LaY2Ga6 (P-31m), Sn substituting for Ga, 1 in 18 by r2SCAN+SOC -> DOS near EF (about ±0.4 eV) 0.377 states/eV per atom
HgZnPd2La (F222, No. 22) by DFT-LDA -> calculated band-gap energy 0.00 eV
Fe3As (Pm-3n) by GGA-PBEsol -> DOS near EF (about ±0.4 eV) 0.675 states/eV per atom, spin polarization near EF -32.54 %, largest local spin magnetic moment μ_spin 2.317 Bohr magnetons
Ga2PdPtLa(100) slab (P4/nmm, No. 129), 6.5 Å thick by HSE -> DOS near EF (about ±0.2 eV) 0.410 states/eV per atom
Al5Ba5P (P-6m2, No. 187) by HSE -> DOS near EF (about ±0.4 eV) 0.291 states/eV per atom
TiAl3-type Pd3Ta, Sc on the Ta site, 20% Sc doping by GGA-PBEsol -> DOS near EF (about ±0.4 eV) 0.408 states/eV per atom
In2STe2 (Imm2) by HSE12 -> calculated lowest direct bandgap 2.158 eV
ZrNb2MoN4 (P3m1) by GGA-PBEsol -> calculated band-gap energy 0.00 eV
Ni2Ge (P63/mmc, No. 194), Fe on the Ni site (11-fold site), sublattice concentration 1/24 by DFT-LDA -> DOS near EF (about ±0.4 eV) 0.564 states/eV per atom, spin polarization near EF -0.94 %, total spin magnetic moment of the cell 0.810 Bohr magnetons, largest local spin magnetic moment μ_spin 0.614 Bohr magnetons
IrYb, slab model of the (110) surface, around 12 Å in thickness by r²SCAN -> DOS near EF (about ±0.2 eV) 3.736 states/eV per atom
AuV4C3 (P63/mmc, No. 194) by v2-sregTM -> DOS near EF (about ±0.4 eV) 0.578 states/eV per atom
Cu6NiPt5(001) slab (Immm, No. 71), 5.7 Å thick by HSE -> calculated band-gap energy 0.00 eV
ZrPbTl2S4 (C2/c, No. 15), neutral Zr on the Pb site, 32-atom host supercell, chemical potentials taken from the elemental phases by r²SCAN -> defect formation enthalpy ΔHf -1.12 eV
Re3SnS4Te4 (R3m), neutral Sn-on-Te antisite (next to 2 Re and 1 Sn), 24-atom cell by HSE12s -> DOS near EF (about ±0.4 eV) 0.322 states/eV per atom
ordered Si0.5Ge0.25Sn0.25 (Pmm2, No. 25), B on the Si site (next to 2 Ge and 2 Si), 12.5% B doping, +1.5% biaxial strain in the (001) plane ({001} in the parent tetragonal cell) by DFT-LDA -> calculated gap between the highest occupied and lowest unoccupied levels 0.000 eV
AlBAs2 (R3m) by GGA-PBEsol -> volume per atom 18.0 A^3/atom
Rh6Fe2B(111) slab (Fm-3m, No. 225), 13.4 Å thick by GGA-PBEsol -> magnetic moment per atom 0.91 Bohr magnetons per atom
SnY5Te4 (I4/m, No. 87) by WC -> DOS near EF (about ±0.4 eV) 0.480 states/eV per atom
Ag3Pt3Te8 (R-3m, No. 166), neutral Te on the Ag site (6-fold site), 28-atom host supercell, chemical potentials taken from the elemental phases by HSE (remark: doubtful: it includes the strain energy of another functional's geometry) -> defect formation enthalpy ΔHf 0.49 eV
VMo3Se8 (P-6m2, No. 187), Ga on the Mo site (site 2 of 2), sublattice concentration 1/9 by r2SCAN+rVV10 -> cell parameter a 3.349 Å, unit-cell parameter c 25.89 Å, ⟨dNN⟩ (dopant site, 6-fold coordination) 2.599 Å, per-atom volume change ΔV/V0 1.481 %
Sr2Pt4Ga3Sn (P-4m2), neutral Sn-on-Pt antisite (site 3 of 3), 30-atom cell by r²SCAN -> mean outward displacement of first-shell atoms from the defect site 0.166 Å, maximum host-atom displacement Δr_max 0.450 Å
AlNiCa, slab model of the (010) surface, about 8 Å thick, orientation given in the ordered crystal's axes, with platinum in place of the outermost nickel by GGA-PBEsol -> vacuum work function 3.28 eV
PtPu(001) slab (Cmcm, No. 63), 8.5 Å thick by DFT-LDA -> DOS near EF (about ±0.2 eV) 4.468 states/eV per atom, spin polarization near EF 87.83 %, largest local spin magnetic moment μ_spin 4.979 Bohr magnetons
HfTaSi (P4/mbm) by r2SCAN+SOC -> volume per atom 17.1 A^3/atom
yttrium aluminum garnet (Al5Y3O12), Hf on the Y site, sublattice concentration 1/12 by HSE -> calculated largest energy gap near the Fermi level 5.069 eV, calculated gap between the highest occupied and lowest unoccupied levels 1.129 eV, total spin magnetic moment of the cell 1 Bohr magnetons, largest local spin magnetic moment μ_spin 0.371 Bohr magnetons; vs measured: undoped Al5Y3O12 (Ia-3d): band gap = 8.0 eV
ordered Hg0.25Zn0.75Te (Pmn21, No. 31), S on the Te site (site 1 of 3), sublattice concentration 1/16 by GW (G₀W₀@PBEsol) -> calculated largest energy gap near the Fermi level 1.230 eV, calculated gap between the highest occupied and lowest unoccupied levels 1.230 eV
sulvanite-type Cu3VTe4 (P-43m), Zn substituting for Cu, 1 in 12 by DD-r2SCANH -> calculated largest energy gap near the Fermi level 0.416 eV, calculated gap between the highest occupied and lowest unoccupied levels 0.416 eV, total spin magnetic moment of the cell 1 Bohr magnetons, largest local spin magnetic moment μ_spin 1.285 Bohr magnetons
ordered Sc0.6Ga0.4N(010) slab (Immm, No. 71), 8.9 Å thick by r²SCAN -> surface energy per unit area 1.09 J/m²
ZnTi5Sb2 (I4/mcm, No. 140) by GGA-PBEsol (remark: without LO-TO splitting) -> highest optical phonon frequency at Γ 333 cm^-1
W3NbS6Se2 (Imm2, No. 44), Mo on the W site (next to 6 S), sublattice concentration 1/6 by rVV10 -> substitution energy E_sub -0.22 eV
UNCl(100) slab (P4/nmm, No. 129), 3.8 Å thick by HSE (remark: doubtful: it includes the strain energy of another functional's geometry) -> surface energy per unit area 0.27 J/m²
Ga2Cu4ZrSc (P-6m2, No. 187) by HSE (remark: doubtful: it includes the strain energy of another functional's geometry) -> formation energy per atom -0.38 eV per atom